Compound  Space group  Case  Functional  Remark  Result  experimental value
As$_2$OS$_2$  P1, No. 1  two-dimensional (2D) nanosheet, 2L  SevenNet-0+D3(BJ) (machine-learned potential)  -  cleavage energy E$_{cl}$ 0.4 J m⁻²  -
delta′-SrSiO$_3$  -  -  r2SCAN  -  E$_f$ -3.2 eV/atom  SrSiO3 (C2/c): formation enthalpy = -371.2 kcal/mol, or -3.219 eV/atom (single crystal, 298 K)
Mn3Zn2Ga2  C2/m  (100) surface, 13.4 Å film  r2SCAN  doubtful: it includes the strain energy of another functional's geometry  specific surface energy 1.4 J m⁻²  -
Fe$_8$Pt  I4/mmm, No. 139  (100) surface, 17.1 Å thick film  r2SCAN  -  electronic DOS in a window of about ±0.2 eV centered on the Fermi energy 0.571 states/eV per atom; spin polarisation of the electronic states near the Fermi level -57.34 %; maximum local spin moment 3.131 μ_B  -
Y3NbRu4  P4/mmm  neutral Ru vacancy (9-fold site), 32-atom cell, from the pure elements  r2SCAN+SOC  doubtful: it includes the strain energy of another functional's geometry  formation energy E$_f$ 1.9 eV  -
YSc$_3$Sb$_4$  Cmmm, No. 65  Ca$_{Sc}$ defect (site 1 of 2), 1/12 substitution  r2SCAN  -  lattice parameter along the a axis 8.482 Å; b 11.99 Å; cell length c 4.243 Å; ⟨d⟩ from the doped site to its 6 NNs 3.040 Å; relative change in mean atomic volume 1.442 %  -
Nb$_3$W$_4$Mo$_4$  -  thin (100)-oriented layer, slab thickness of about 14 Å, indexed in the ordered cell, W atoms nearest the surface replaced with Ta  LDA  -  theoretical E$_g$ 0.0 eV  -
Sr2LaCoMnO7  I4mm  F substituting for O (next to 1 Co and 1 Mn), 1 in 28  PBEsol  -  electronic DOS in a window of about ±0.4 eV centered on the Fermi energy 0.312 states/eV per atom; spin polarisation of the electronic states near the Fermi level -34.55 %; maximum local spin moment 2.669 μ_B  -
Fe$_6$CoGe  P4/mmm, No. 123  Ga$_{Co}$ defect, 1/4 substitution  MACE-MPA-0 (machine-learned potential)  -  substitution energy -0.6 eV  -
Mo2WPt6Cu3  Cmmm  -  rev-vdW-DF2  -  electronic DOS in a window of about ±0.4 eV centered on the Fermi energy 0.562 states/eV per atom  -
Co$_2$FeSi  Pm$\bar{3}$m, No. 221  -  r2SCAN  -  E$_f$ -0.4 eV/atom  Co2FeSi (Fm-3m): formation enthalpy = -0.398 eV/atom (powder, 298 K, high-temperature direct synthesis calorimetry)
Co$_3$Si  Pm$\bar{3}$m, No. 221  neutral V$_{Si}$ defect, 32-atom host supercell, Co-rich regime  r2SCAN  -  formation energy E$_f$ 1.6 eV  -
BiSbGe$_2$O$_7$  C2, No. 5  -  HSE06  -  theoretical E$_g$ 2.9 eV  -
BaAg$_{10}$Zn$_2$  P$\bar{1}$, No. 2  neutral H$_{i}$ defect, supercell of 26 atoms  PBEsol  -  electronic DOS in a window of about ±0.4 eV centered on the Fermi energy 0.303 states/eV per atom  -
CsPdTe  C2/m  neutral Pd vacancy, 36-atom cell  r2SCAN+SOC  -  electronic DOS in a window of about ±0.4 eV centered on the Fermi energy 0.419 states/eV per atom  -
rock-salt TiN  Fm-3m  Sc substituting for Ti, 3.7% Sc  mBEEF  -  electronic DOS in a window of about ±0.4 eV centered on the Fermi energy 0.394 states/eV per atom  -
La3Ga2Ge4  -  (001) film, about 8 Å thick (on the ordered crystal's own axes), with Sn for the outermost Ga  HSE06  doubtful  work function Φ 3.8 eV  -
spinel ZnGa$_2$O$_4$  -  Hf$_{Zn}$ defect, 1/8 substitution  BEEF-vdW  doubtful  substitution energy -1.2 eV  -
Mo2Ru3Co3  P-6m2  neutral Mo vacancy (site 1 of 2), 24-atom cell, from the pure elements  HSE06  doubtful: it includes the strain energy of another functional's geometry  formation energy E$_f$ -3.5 eV  -
CaZn$_3$Ge$_2$  C2/m, No. 12  (001) surface, 13.5 Å thick film  r2SCAN+SOC  -  electronic DOS in a window of about ±0.2 eV centered on the Fermi energy 0.249 states/eV per atom  -
TaMoSi2C4  P3m1  W substituting for Mo, 1 in 4  MACE-MPA-0 (machine-learned potential)  -  substitution energy 0.0 eV  -
PdAgO$_2$  P2/m, No. 10  neutral V$_{Pd}$ defect (4-fold site), 24-atom cell, μ$_i$ = μ$_i$(pure element)  r2SCAN+rVV10  doubtful: it includes the strain energy of another functional's geometry  formation energy E$_f$ 3.0 eV  -
Hf2AsP  P63/mmc  neutral As vacancy, 32-atom cell  r2SCAN  -  mean outward NN displacement Δr around the defect 0.054 Å; maximum displacement of a host atom from its unrelaxed position 0.063 Å  -
WMo3Se4Te4  Cm  sheet, 1 layer  r2SCAN+D3(BJ)  doubtful  E$_{vac}$ − E$_{CBM}$ 4.3 eV  -